DFT results

At the GGA-PBEsol level, CoF6Rb2 (Fm-3m) (under uniaxial strain of -2.4% in the [001] direction) (remark: doubtful) shows an energy relative to the unstrained structure of 0.552 meV/atom and a uniaxial stress (tension positive) of -0.479 GPa. At the r²SCAN+D3(BJ) level, C4H12F4O2S2Sn2 (P-1) (at p = 3 GPa) shows a frequency of the lowest Γ-point optical mode (negative values denote imaginary frequencies) of 64.02 cm⁻¹. When RbPrSe2 (R-3m) at ambient pressure is measured, the volume is 32.34 Å³/atom (153 K, diffraction). According to GGA-PBEsol, RbPrSe2 (R-3m) (at 2 GPa) has an atomic volume of 30 Å³ per atom. At the optB88-vdW level, As2CaTl2 (P63/mmc) shows a DOS near EF (about ±0.2 eV) of 0.147 states/eV per atom. According to HSE, Al3Co2Cu3 (Pmmm) (remark: doubtful) has a formation enthalpy of -0.2 eV/atom. At the r²SCAN level, Ag4CuIr3 (P2/m) shows a theoretical density of 14.36 g cm⁻³, a mean distance to the closest neighbouring atom of 2.660 Å, a unit cell dimension a of 5.047 Å, a b-axis length of 2.679 Å, a unit-cell parameter c of 9.171 Å and a β angle of the conventional unit cell of 92.39 deg. According to PBEsol+SOC, DyLi2Pb (Fm-3m) has a net spin moment of 1.1 μB/atom. At the r²SCAN+rVV10 level, TiZr2Se3Te3 (P3m1) shows an atomic volume of 27 Å³ per atom. According to GGA-PBEsol, AsBMnO (Pmc21) has a unit cell dimension a of 2.977 Å, a b-axis length of 8.106 Å, a unit-cell parameter c of 4.359 Å, a theoretical density of 4.947 g cm⁻³ and a mean distance to the closest neighbouring atom of 1.853 Å. At the r²SCAN level, PdTa4V (Amm2) (under uniaxial strain of +2% in the [100] direction) shows a unit cell dimension a of 3.313 Å, a b-axis length of 4.618 Å, a unit-cell parameter c of 13.17 Å, a theoretical density of 14.52 g cm⁻³, a mean distance to the closest neighbouring atom of 2.714 Å and a shortest Ta–X distance (X in the first shell) of 2.651 Å. According to r²SCAN+SOC, SnTaTi2 (P42/mmc) (-1% (001) biaxial strain) has an atomic volume of 18 Å³ per atom. According to GGA-PBEsol, CrSO6 (P4/mmm) (remark: doubtful) has a formation enthalpy of -0.7 eV/atom. According to GGA-PBEsol, antiperovskite Co3FeN (under uniaxial strain of +1.2% in the [110] direction) has an energy relative to the unstrained structure of 1.254 meV/atom and a uniaxial stress (tension positive) of 3.332 GPa. According to r²SCAN, AgAu3Cd10Mg2 (Cm) has a DOS near EF (about ±0.4 eV) of 0.272 states/eV per atom. At the GGA-PBEsol level, B3 beryllium selenide shows a harmonic average of the effective mass of holes over crystal directions of 0.350 m_0. According to HSE, Hf3Si4Ta4Ti (Amm2) (+1% (001) biaxial strain) has a DOS near EF (about ±0.4 eV) of 0.417 states/eV per atom, an energy relative to the unstrained structure of 3.832 meV/atom and a mean in-plane normal stress in the tension-positive convention of 3.648 GPa. At the GGA-PBEsol level, Au3BiTe4 (C2/m) shows a DOS near EF (about ±0.2 eV) of 0.356 states/eV per atom. According to HSE, AuGe4 (Ccce) (-1.2% biaxial strain in the (010) plane) has a computed band gap Eg of 0.0 eV. According to GGA-PBEsol, Hf2RuAl3 (P63/mmc) (+2.4% uniaxial strain along [11-20]) has an atomic volume of 17 Å³ per atom. At the HSE level, AgCu2SbTe4 (I-42m) shows an atomic volume of 30 Å³ per atom. At the DFT-LDA level, C2SeSn4Te (P-6m2) shows an atomic volume of 19 Å³ per atom. At the GGA-PBEsol level, Au4CeGaZn (P4/nmm) shows a formation enthalpy of -0.5 eV/atom. According to GGA-PBEsol, C3Hf2N4Zr5 (R3m) has a formation enthalpy of -1.6 eV/atom. According to GGA-PBEsol, CaC2 (I4/mmm) (+4.5% biaxial strain in the (001) plane, other dimensions held) has a harmonic average of the effective mass of holes over crystal directions of 2.159 m_0, an energy relative to the unstrained structure of 22.07 meV/atom and a mean in-plane normal stress in the tension-positive convention of 4.610 GPa.